Crystal & Space group & System & Theory & Remark & Highest zone-center phonon [cm-1] & observed \\
\hline
Co1 Cs3 F6 & No. 225 & - & SevenNet-0 (machine-learned potential) & not the ground state; without LO-TO splitting & 350 & - \\
hexagonal silver(I) oxide & No. 164 & - & DFT-LDA & without LO-TO splitting & 349 & Ag2O (Pn-3m): highest zone-centre phonon 540 cm⁻¹ (powder, 300 K, far-infrared absorption) \\
ordered Si0.5Ge0.5 & No. 156 & under uniaxial strain of -1.5% in the [1-100] direction & PET-OMAD-S (machine-learned potential) & without LO-TO splitting & 461 & Si0.5Ge0.5 (diamond-type random alloy, Fd-3m): highest zone-centre phonon 490 cm⁻¹ (film, 300 K, Raman scattering) \\
LuTaO4 (lutetium tantalate) & No. 115 & - & DFT (PBE) & without LO-TO splitting & 649 & - \\
ordered HgS0.5Se0.5 & No. 115 & - & r2SCAN meta-GGA & without LO-TO splitting & 224 & - \\
Mn1 Na2 Sn1 Te4 & No. 8 & - & MACE-MPA-0 (machine-learned potential) & without LO-TO splitting & 168 & - \\
Al2 Ni1 Ti1 & No. 156 & - & EAM (force field) & without LO-TO splitting & 293 & - \\
CoCuAl2 & R3m & - & MACE-MPA-0 (machine-learned potential) & without LO-TO splitting & 316 & - \\
HfNb3Si4 & Pmmn & - & PET-OMAD-S (machine-learned potential) & without LO-TO splitting & 390 & - \\
Al1 Cu1 & No. 123 & under uniaxial strain of -0.75% in the [110] direction & EAM (force field) & doubtful: it relaxed to a cell whose proportions differ from the given one's by over 8%; without LO-TO splitting & 319 & - \\
Ir1 Pb1 Th1 & No. 189 & - & PET-OMat-S (machine-learned potential) & without LO-TO splitting & 156 & - \\
L10 AuCu & No. 123 & under biaxial strain of +1% in the (001) plane & DFT (PBE) & without LO-TO splitting & 183 & - \\
C1 S1 Ta2 & No. 166 & - & DFT (PBE) & without LO-TO splitting & 688 & - \\
In2 Ni3 Sn2 & No. 12 & - & PET-OMat-S (machine-learned potential) & doubtful: it relaxed to a cell whose proportions differ from the given one's by over 8%; without LO-TO splitting & 206 & - \\
GeSe2 (germanium diselenide) & - & atomically thin sheet, in-plane εxx = εyy = +3.2% & PBE+D3 & without LO-TO splitting & 278 & - \\
Al2 Co1 Ni1 & No. 123 & at 1.5 gigapascals & DFT (PBEsol) & without LO-TO splitting & 390 & - \\
ordered Mg0.5Zn0.5S0.5Se0.5 & No. 156 & - & r2SCAN meta-GGA & without LO-TO splitting & 350 & - \\
In1 Sb1 Se3 & No. 160 & +1.5% equibiaxial strain in (0001), other strain components zero & MACE-MPA-0+D3(BJ) (machine-learned potential) & without LO-TO splitting & 210 & - \\
SrN2 & I4/mmm & - & r2SCAN meta-GGA & without LO-TO splitting & 1583 & - \\
Co1 Cu1 W6 & No. 200 & - & EAM (force field) & without LO-TO splitting & 303 & - \\
ordered Sr0.5Ca0.5F2 & No. 123 & - & DFT (PBE) & without LO-TO splitting & 362 & - \\
ordered Ga0.25In0.75Sb & No. 38 & - & rev-vdW-DF2 & without LO-TO splitting & 248 & - \\
Cd2 Si2 Y1 & No. 164 & - & PET-OMat-S (machine-learned potential) & without LO-TO splitting & 272 & - \\
Au2 Li1 & No. 164 & - & PET-OMat-S (machine-learned potential) & without LO-TO splitting & 402 & - \\
hexagonal-diamond germanium & No. 194 & under biaxial strain of -1% in the (0001) plane & GFN1-xTB (tight binding) & without LO-TO splitting & 240 & unstrained Ge (4-layer polytype, P63/mmc): highest zone-centre phonon 299 cm⁻¹ (powder, Raman) \\
zincblende gallium(III) arsenide & No. 216 & under biaxial strain of -1.5% in the (110) plane & DFT (PBE) & without LO-TO splitting & 263 & unstrained GaAs (F-43m): highest zone-centre phonon 269 cm⁻¹ (far-infrared ellipsometry) \\
ordered InSe0.5S0.5 & No. 160 & under biaxial strain of +1.5% in the (0001) plane & PET-OMAD-S+D3(BJ) (machine-learned potential) & without LO-TO splitting & 259 & - \\
AgIn3As2Se2 & P-4m2 & - & DFT (PBEsol) & without LO-TO splitting & 220 & - \\
B1 aluminum nitride & - & - & RPBE & without LO-TO splitting & 441 & AlN (F-43m): highest zone-centre phonon 646 cm⁻¹ (film, infrared spectroscopic ellipsometry) \\
ordered Cd0.625Mg0.375S0.875Se0.125 & No. 160 & - & PET-MAD-S 1.6 (machine-learned potential) & without LO-TO splitting & 395 & - \\
cubic CsHgCl3 & - & uniaxially strained by +1.5% along [110], zero transverse strain & PBEsol+D3 & without LO-TO splitting & 238 & - \\
Mo3 N4 Nb1 & No. 164 & - & PET-OMAD-S (machine-learned potential) & without LO-TO splitting & 612 & - \\